Calculated properties

Calculations on PbS$_2$O$_5$ (No. 14) with HSE06@PBE yield a theoretical smallest direct gap of 5.095 eV.
Calculations on SnO$_2$ (tin(IV) oxide) (No. 137) with AM05 yield a theoretical smallest direct gap of 0.578 eV. In experiments on SnO2 (P42/mnm), the band gap is 3.6 eV (n-type).
With HSE03, we obtain for alpha-cristobalite SiO2 (P41212) (-0.75% biaxial strain in the (001) plane) a theoretical smallest direct gap of 7.143 eV. When unstrained SiO2 (P42/mnm) is measured, the optical gap is 8.75 eV (single crystal, 290 K, optical absorption threshold).
Calculations on Cu$_3$TeS$_3$Cl (No. 160) ((0001) in-plane biaxial strain of -0.8%) with HSE06 hybrid DFT yield a theoretical smallest direct gap of 1.968 eV.
Calculations on SrSbSe$_2$F (No. 129) (+2.4% biaxial strain in (001), no Poisson relaxation) with HSE06 hybrid DFT (remark: doubtful: the step to a band edge, which was taken from another method's bands, may not hold here) yield a theoretical smallest direct gap of 0.205 eV.
With HSE06 hybrid DFT, we obtain for YSc$_4$N$_5$ (No. 87) (+2% biaxial strain in (110), no Poisson relaxation) a theoretical smallest direct gap of 1.753 eV.
Calculations on MgCdAl$_4$O$_8$ (No. 216) with HSE06@PBE yield a theoretical smallest direct gap of 5.291 eV.
With HSE06@PBE, we obtain for sinoite (disilicon dinitride oxide) (+3.6% biaxial strain in (010), no Poisson relaxation) a theoretical smallest direct gap of 5.772 eV.
Calculations on rock-salt indium mononitride (No. 225) with r2SCAN meta-GGA yield a theoretical smallest direct gap of 1.307 eV. In experiments on InN (P63mc), the band gap is 0.7 eV (300 K, direct).
Calculations on Pb$_3$HfTi$_2$O$_9$ (No. 65) with PBE0 yield a theoretical smallest direct gap of 4.016 eV.
Calculations on TiSSe (No. 160) with r²SCAN+rVV10 (remark: doubtful: the gap is so narrow that the bands may be crossed or inverted) yield a theoretical smallest direct gap of 0.904 eV.
Calculations on HfSi$_2$O$_6$ (No. 5) with HSE06@PBE yield a theoretical smallest direct gap of 7.109 eV.
With PBE+D4, we obtain for CdZn$_3$O$_4$ (No. 121) a theoretical smallest direct gap of 0.278 eV. Experimentally, CdZn3O4 (alloy, P63mc) has a band gap of 2.46 eV (film, near-band-edge luminescence).
Calculations on SiGe (Imm2) with PBE0 yield a theoretical smallest direct gap of 1.750 eV.
Calculations on PbSc$_2$ZrO$_6$ (No. 155) with HSE03 yield a theoretical smallest direct gap of 3.266 eV.
Calculations on Ba4HfZr3O12 (Im-3m) (+1% biaxial strain in the (001) plane) with HSE06@PBE yield a theoretical smallest direct gap of 5.137 eV.
With HSE06 hybrid DFT, we obtain for a sheet of Bi2SeTe2 a theoretical smallest direct gap of 1.757 eV.
With DFT (PBE), we obtain for MgScGaO$_4$ (No. 160) (uniaxially strained by +1% along [0001]) a theoretical smallest direct gap of 3.359 eV.
Calculations on Al$_4$P$_2$AsSb (No. 25) (at p = 3 GPa) with HSE06@PBE yield a theoretical smallest direct gap of 1.276 eV.
With DFT (PBEsol), we obtain for zinc-blende cadmium monosulfide (No. 216) a theoretical smallest direct gap of 1.012 eV. As measured, CdS (F-43m) has a band gap of 2.42 eV (sphalerite, 298 K).
With HSE06@PBE, we obtain for KSbO$_3$ (potassium metaantimonate) (No. 148) a theoretical smallest direct gap of 4.717 eV.
With HSE06 hybrid DFT, we obtain for CuAu-ordered AlGaAs$_2$ a theoretical smallest direct gap of 1.702 eV.
Calculations on Si$_3$N$_4$ (trisilicon tetranitride) (No. 227) (lattice parameters set to Ge$_3$N$_4$ values) with DFT-LDA yield a theoretical smallest direct gap of 2.526 eV. As measured, unstrained Si3N4 (cubic spinel, Fd-3m) has a band gap of 4.8 eV (powder, soft X-ray absorption and emission spectroscopy).
Calculations on AuCuBr$_2$ (No. 115) with RPBE+D3 yield a theoretical smallest direct gap of 0.411 eV.
With DFT (PBEsol), we obtain for Pb2ZrTiO6 (R3m) a theoretical smallest direct gap of 2.722 eV.
Calculations on Pb2TiSnO6 (I4/m) (-0.5% biaxial strain in the (110) plane) with DFT-LDA yield a theoretical smallest direct gap of 2.308 eV.
Calculations on Mg$_3$ZnO$_4$ (No. 221) with GW (G₀W₀@PBE) yield a theoretical smallest direct gap of 5.159 eV.
With GW (G₀W₀@PBE), we obtain for GeTiO3 (Amm2) a theoretical smallest direct gap of 4.204 eV.
Calculations on Bi$_2$OTeCl$_2$ (No. 115) with PBE0@PBE yield a theoretical smallest direct gap of 2.408 eV.
Calculations on InAl$_2$Sb$_3$ (No. 44) with GW (G₀W₀@PBEsol) yield a theoretical smallest direct gap of 1.184 eV.
With DFT (PBEsol), we obtain for an ultrathin sheet of W$_3$S$_4$Se$_2$ (biaxial strain ε$_∥$ = -1.2%) a theoretical smallest direct gap of 2.054 eV.
With HSE06 hybrid DFT, we obtain for YGaN$_2$ (No. 166) a theoretical smallest direct gap of 3.174 eV.